{"formula": "LiNiPbSc", "sg": "F-43m", "xc": "r2SCAN", "electrons per atom (filled shells, Pb 6p)": 3.6, "band centre from the valence band top (filled shells, Pb 6p) [eV]": -3.03}
{"formula": "F4O2Zn2", "sg": "C2/m", "xc": "HSE06", "theoretical least direct gap [eV]": 5.05}
{"formula": "HoNi5Si3", "sg": "Pnma", "xc": "r2SCAN", "resistivity times mean free path along worst axis [×10⁻¹⁶ Ω m²]": 37.5}
{"formula": "Rb2Ce2MgSe6", "sg": "C2/m", "xc": "r2SCAN+rVV10", "band centre from the valence band top (filled shells, Se 4p) [eV]": -1.07}
{"formula": "MgZn2O3", "sg": "Cc", "measured": "MgZn2O3 (alloy, P63mc): band gap 3.99 eV (film, optical transmission)", "xc": "HSE06", "theoretical band gap [eV]": 3.26}
{"formula": "SSi2Ti6", "sg": "P-62m", "xc": "r2SCAN", "field gradient Vzz (Si) [×10²¹ V/m²]": 2.76, "field gradient's asymmetry (Si)": 0.00, "field gradient Vzz (S) [×10²¹ V/m²]": -2.18, "field gradient's asymmetry (S)": 0.00, "quadrupole coupling size (S) [MHz]": 3.65, "highest NQR line (S) [MHz]": 1.83}
{"formula": "FeIr2Ru", "sg": "P4/mmm", "xc": "r2SCAN", "sizes of spin moments (with spin-orbit coupling, Fe) [μB]": 3.06}
{"formula": "Ca3NiAl3Sn2", "sg": "P-62m", "xc": "r2SCAN", "electrons per atom (filled shells, Ni 3d)": 8.9, "band centre from the Fermi level (filled shells, Ni 3d) [eV]": -1.50, "electrons per atom (filled shells, Al 3p)": 2.5, "band centre from the Fermi level (filled shells, Al 3p) [eV]": -2.70, "electrons per atom (filled shells, Sn 5s)": 1.5, "band centre from the Fermi level (filled shells, Sn 5s) [eV]": -7.21}
{"formula": "monoclinic Mg4Zn7", "xc": "r2SCAN", "states at the Fermi level [per eV per atom]": 0.22}
{"formula": "Bi4In3Sn", "sg": "C2/m", "xc": "r2SCAN+rVV10", "reflectance (450 nm) [%]": 73, "reflectance (550 nm) [%]": 76, "reflectance (633 nm) [%]": 75, "reflectance (650 nm) [%]": 75}
{"formula": "CrPHS", "sg": "R3m", "xc": "r2SCAN+rVV10", "mean electron mass [electron masses]": 1.20}
{"formula": "RaGdAgSe3", "sg": "Cmcm", "xc": "r2SCAN+rVV10", "mean Bader charge (Ag) [e]": 0.13, "mean Bader charge (Ra) [e]": 1.50, "mean Bader charge (Gd) [e]": 1.86, "mean Bader charge (Se) [e]": -1.16}
{"formula": "C6H10O6", "sg": "C2", "measured": "volume 9.23 Å³/atom (296 K, diffraction)", "xc": "r2SCAN+rVV10", "volume [Å³ per atom]": 8.6}
{"formula": "Sr2Mg5In5", "sg": "Pmmm", "xc": "r2SCAN", "colour CIELAB (L*)": 86, "colour CIELAB (a*)": 2, "colour CIELAB (b*)": 0.00, "colour CIELAB (C*)": 2}
{"formula": "ClCuK4O15V5", "sg": "P4", "xc": "r2SCAN shifted to the HSE06 gap", "refractive index at long wavelengths": 1.87, "electronic permittivity": 3.51, "refractive index at 589 nm": 1.93, "birefringence at long wavelengths": 0.019, "birefringence at 589 nm": 0.042, "onset of direct absorption at 1 per μm [eV]": 3.53}
{"formula": "SeTe5Zr4", "sg": "C2/m", "xc": "r2SCAN+rVV10", "states at the Fermi level [per eV per atom]": 0.32}
{"formula": "MoRh5Ti6", "sg": "Cmmm", "xc": "r2SCAN", "theoretical band gap [eV]": 0.00}
{"formula": "GdPaTe4", "sg": "Imm2", "xc": "r2SCAN+rVV10", "mean Bader basin volume (Gd) [Å³]": 18.4, "mean Bader basin volume (Pa) [Å³]": 22.4, "mean Bader basin volume (Te) [Å³]": 35.4}
{"formula": "Cl2FRbSn", "sg": "P21/m", "xc": "r2SCAN+rVV10 shifted to the HSE06 gap", "onset of direct absorption at 1 per μm [eV]": 4.26, "theoretical onset above band gap [eV]": 0.31, "onset of direct absorption at 10 per μm [eV]": 4.69, "direct absorption at 589 nm [per μm]": 0.00, "efficiency of an ideal solar cell 0.5 μm thick by direct absorption [%]": 0.0}
{"formula": "Sc12Co5Al", "sg": "Immm", "xc": "r2SCAN", "largest spin moment within a sphere [μB]": 1.20}
{"formula": "FrK2As", "sg": "Fm-3m", "xc": "r2SCAN+rVV10", "mean Bader basin volume (Fr) [Å³]": 41.7, "mean Bader basin volume (K) [Å³]": 22.1, "mean Bader basin volume (As) [Å³]": 56.3}
{"formula": "As2Fe3O16", "sg": "P1", "xc": "HSE06", "sizes of the largest moments within atomic spheres (O) [μB]": 0.56}
{"formula": "Cs5O6Pu", "sg": "C2/m", "xc": "HSE06", "theoretical least direct gap [eV]": 3.43}
{"formula": "anatase-type zirconium oxide", "xc": "r2SCAN", "hole mass (in the ab plane) [m_e]": 2.2, "hole mass (along c) [m_e]": 2.1}
{"formula": "FeTeCl7", "sg": "P1", "xc": "HSE06", "sizes of the largest moments within atomic spheres (Fe) [μB]": 3.90, "sizes of the largest moments within atomic spheres (Cl) [μB]": 0.19}
{"formula": "ScGa", "sg": "Pm-3m", "xc": "r2SCAN", "unscreened plasma energy of free electrons [eV]": 3.81, "lowest plasmon [eV]": 14.36, "plasmonic quality −ε1/ε2 at 633 nm": 0.05, "sunlight absorbed by an opaque piece [%]": 42, "daylight through a 10 nm film [%]": 18, "mean interband ε2 from 800 to 2500 nm": 28}
{"formula": "IrSbSe", "sg": "Pca21", "xc": "r2SCAN", "electrons per atom (filled shells, Se 4p)": 4.4, "band centre from the valence band top (filled shells, Se 4p) [eV]": -3.68}
{"formula": "Pd5PtTi6", "sg": "Cmmm", "xc": "r2SCAN", "net moment [μB per atom]": 0.00}
{"formula": "La2Pd2Ga", "sg": "P4/mbm", "xc": "r2SCAN", "electrons per atom (filled shells, Ga 4s)": 1.3, "band centre from the Fermi level (filled shells, Ga 4s) [eV]": -5.88, "electrons per atom (filled shells, Ga 4p)": 2.0, "band centre from the Fermi level (filled shells, Ga 4p) [eV]": -1.71}
{"formula": "AsPd8Zn2", "sg": "Immm", "xc": "r2SCAN", "states at the Fermi level [per eV per atom]": 0.33}
{"formula": "NiPd2Pt", "sg": "P4/mmm", "xc": "r2SCAN", "mean interband ε2 from 800 to 2500 nm": 54}
{"formula": "Cs2Zr7CBr18", "sg": "R-3", "xc": "r2SCAN+rVV10", "energy above hull [meV/atom]": 0.0, "cohesive energy [eV/atom]": 4.48, "density [g/cm³]": 4.94}